First-principles data

intermetallic Fe8Co (I4/mmm, No. 139) / PBEsol / electron phonon coupling lambda (carriers by spin, minority) 0.25 / transport electron phonon coupling (carriers by spin, minority) 0.26
intermetallic Pd2PtAg (Cmmm, No. 65) / PBEsol + SOC / electron phonon coupling lambda 0.25 / three lowest branches share of lambda 44 % / superconducting temperature 0.00 K / superconducting temperature anisotropic 0.00 K / Sommerfeld coefficient with phonon enhancement 12 mJ/(K² mol of formula units) / states of both spins at Fermi level 1.00 per eV per atom
trimolybdenum phosphide (I-42m, No. 121) / r2SCAN / electron phonon coupling lambda 0.94 / three lowest branches share of lambda 15 % / superconducting temperature 11 K / superconducting temperature anisotropic 12 K / superconducting temperature by McMillan's formula 12 K / superconducting temperature by Allen and Dynes formula 12 K [measured: superconducting temperature = 5.31 K]
intermetallic YPd2Sn (Fm-3m, No. 225) / PBEsol + SOC / electron phonon coupling lambda 1.43 / three lowest branches share of lambda 84 % / superconducting temperature 5.3 K / superconducting temperature anisotropic 5.4 K / superconducting temperature by McMillan's formula 5.0 K / superconducting temperature by Allen and Dynes formula 5.6 K [measured: electron–phonon coupling constant = 0.7 (polycrystal, by McMillan's formula, inverted McMillan formula from Tc and the Debye temperature), superconducting temperature = 4.92 K (D0_3 (BiF3 type))]